Computed values

[PET-OMat-S (machine-learned potential)] AlCo in R-3m, no. 166: V/N = 12 Å3/atom
[DFT-PBE] NiSrO2 in Cmcm, no. 63, spins ferromagnetic: V/N = 14 Å3/atom [measured: NiSrO2 (Cmcm): volume = 14.34 Å³/atom (diffraction)]
[vdW-DF2] Cd8S7Se in P3m1: V/N = 28 Å3/atom
[DFT-PBEsol] NiPtCo2Si4 in Pm, no. 6: V/N = 12 Å3/atom
[PET-OMAD-S (machine-learned potential)] ordered CdS0.6Se0.4 in Cm, no. 8, +1.5% biaxial strain in the (001) plane: V/N = 26 Å3/atom
[MACE-MPA-0 (machine-learned potential)] TiWTaN3 in P-6, no. 174: V/N = 11 Å3/atom
[EAM (force field)] hcp Fe in P63/mmc: V/N = 12 Å3/atom [measured: Fe (Im-3m): volume = 11.84 Å³/atom (diffraction)]
[DFT-PBE] ordered Hf0.25Zr0.75O2 in P-4m2, no. 115: V/N = 11 Å3/atom
[EAM (force field)] Al5Ag2Co in P-3m1, no. 164, +1.6% uniaxial strain along [0001] (remark: doubtful: it relaxed to a cell whose proportions differ from the given one's by over 8%): V/N = 16 Å3/atom
[DFT-PBEsol] rock salt MgSe in Fm-3m, no. 225: V/N = 20 Å3/atom
[DFT-PBEsol] GeTiO3 in P4mm: V/N = 12 Å3/atom
[GFN1-xTB (tight binding)] ordered Ga0.75Al0.25N in Pm, no. 6, -2% biaxial strain in the (001) plane: V/N = 12 Å3/atom
[DFT-PBEsol] monoclinic KO3Cl: V/N = 17 Å3/atom [measured: volume = 17.05 Å³/atom (diffraction)]
[PET-MAD-S 1.6 (machine-learned potential)] SiO2 in P1, no. 1, +1% biaxial strain in the (001) plane: V/N = 17 Å3/atom [measured: unstrained SiO2 (P1): volume = 14.74 Å³/atom (diffraction)]
[SCAN] Bi2In2LuAs in P-6m2, no. 187: V/N = 36 Å3/atom
[DFT-PBEsol] fcc Cu: V/N = 11 Å3/atom [measured: volume = 11.83 Å³/atom (diffraction)]